crystal  symmetry  case  theory  result  experiment
B2 N1 P1  I-42d  temperature: 300, grain: 20  DFT (r2SCAN)  lattice thermal conductivity along the most conductive direction at room temperature (BTE, r2SCAN) 185.12 W m⁻¹ K⁻¹; r2SCAN-BTE orientationally averaged lattice thermal conductivity at room temperature in the isotopically pure limit 192.08 W m⁻¹ K⁻¹; four-phonon contribution to the total scattering rate of heat-carrying phonons at room temperature (BTE, r2SCAN) 1.1 %; phonon mean free path at which the normalized cumulative κ_L reaches 0.5 (BTE with r2SCAN, T = 300 K) 197.3 nm; phononic thermal conductivity κ_ph parallel to the crystallographic a axis at room temperature from the BTE at the r2SCAN level 185.12 W m⁻¹ K⁻¹; b-axis κ_l at room temperature obtained by solving the BTE with the r²SCAN functional 185.12 W m⁻¹ K⁻¹  -
kawazulite (Bi2Te2Se)  -  -  r²SCAN+rVV10  B_0 30 GPa  Bi2Te2Se (alloy, R-3m): bulk modulus 38.3 GPa (synchrotron powder diffraction)
Au5 Si3  C2  -  DFT (r2SCAN)  volume 18.8 Å3/atom  -
Bi6 Br2 La1 Sr7  Cm  -  r²SCAN+rVV10  magnetic moment 0.00 μ_B/atom  -
Ni1 Re3  P6_3/mmc  -  Meep, on r²SCAN  dense L/S contrast of the mask 91.0 %; mask-induced best-focus difference between two pitches 12.1 nm  -
In3 Ir5 S12  Cc  -  r²SCAN+rVV10  volume 20.1 Å3/atom  -
Hf2 In3 Li3 Ni4 Pb1 Zr2  Cm  temperature: 300, bands: hse06, carriers: electrons, doping: 19  derived from AMSET without the carriers' screening of phonons (r²SCAN's bands fitted to HSE06's, with spin-orbit coupling), and from the phonons' Boltzmann equation (r²SCAN)  peak n-type ZT at room temperature with the calculated lattice thermal conductivity 0.25  -
Ga4SnO8  C2/m  -  hybrid DFT (HSE06)  ΔH_f -1.89 eV/atom  -
Ca1 O2 V1  R-3m  -  r²SCAN, quasi-harmonic to first order  mean linear thermal expansion coefficient at room temperature from r2SCAN 9.1 10⁻⁶/K; r2SCAN average linear TEC in the range 300–1000 K 10.7 10⁻⁶/K; r2SCAN Grüneisen parameter γ at room temperature 1.37; r2SCAN thermal pressure coefficient at room temperature 3.97 MPa/K  -
Ni1 Pt2 Ti1  P4/mmm  -  DFT (r2SCAN)  shear modulus G 121 GPa; Young's modulus of elasticity 311 GPa  -
Ge4 Si1 Sn3  I-42m  -  hybrid DFT (HSE06)  calculated VBM–CBM gap 0.53 eV  -
LaMg2Sb2  P-3m1  -  r²SCAN+rVV10  calculated VBM–CBM gap 0.00 eV  -